Calculations on Cl6 Cs2 Ge1 (Fm-3m) with HSE06@PBE yield a calculated direct band gap of 3.517 eV.
Calculations on famatinite-type In0.25Ga0.75P (I-42m) with PBEsol yield a volume of 21.3 Å³ per atom.
With PBEsol, we obtain for HfSiC2 (R3m) (+2% uniaxial strain along [0001]) a C11 of 295.2 GPa, a C12 of 93.26 GPa, a C13 of 85.17 GPa, a C33 of 357.9 GPa and a C44 of -20.41 GPa.
Calculations on cubic Rb2Se with PBEsol yield a volume of 42.0 Å³ per atom. Measurements on Rb2Se (Fm-3m) find a volume of 42.97 Å³/atom (diffraction).
With AM05, we obtain for CsCl-type AuLu a DOS within ~0.2 eV of EF of 0.473 states/eV per atom and an avg. Fermi velocity vF of 7.325 10⁵ m/s.
Calculations on ScYGaN3 (P3m1) with PBE yield a C13 of 92.03 GPa, a C33 of 365.1 GPa, a C44 of 82.74 GPa, a ν_VRH of 0.294, a polycrystalline longitudinal elastic wave velocity vl of 7.292 km s⁻¹ and a speed of sound (shear waves, polycrystal) of 3.937 km s⁻¹.
Calculations on ordered YSc0.5In0.5N2 (P4mm) with PET-OMAD-S (machine-learned potential) yield an enthalpy of formation of -1.38 eV/atom.
Calculations on Al2 Ta1 (P6/mmm) with PET-OMAD-S (machine-learned potential) yield a volume of 15.9 Å³ per atom.
Calculations on C1 N2 Nb1 Zr2 (P3m1) with PBEsol yield an enthalpy of formation of -1.45 eV/atom.
Calculations on Al1 C1 Ti1 W1 (P-6m2) (with the lattice vectors of HfWAlC) with revPBE yield a DOS within ~0.2 eV of EF of 0.540 states/eV per atom.
Calculations on Ba2 Ge1 O4 (I4/mmm) (with the lattice vectors of Ba2SnO4) with r²SCAN yield a calculated energy band gap of 2.53 eV.
With PBEsol, we obtain for As1 Ga1 (uniaxial strain ∥ [110]: -1.5%) a ρ_calc of 5.335 g cm⁻³, a mean nearest-neighbour distance of 2.440 Å, a shortest As–X distance (X in the first shell) of 2.440 Å, a distance from As to its farthest first-shell neighbor of 2.451 Å and a mean ε_trans of 0.310 %. In the lab, unstrained As1 Ga1 (F-43m) shows a density of 5.31 g/cm³ (crystalline).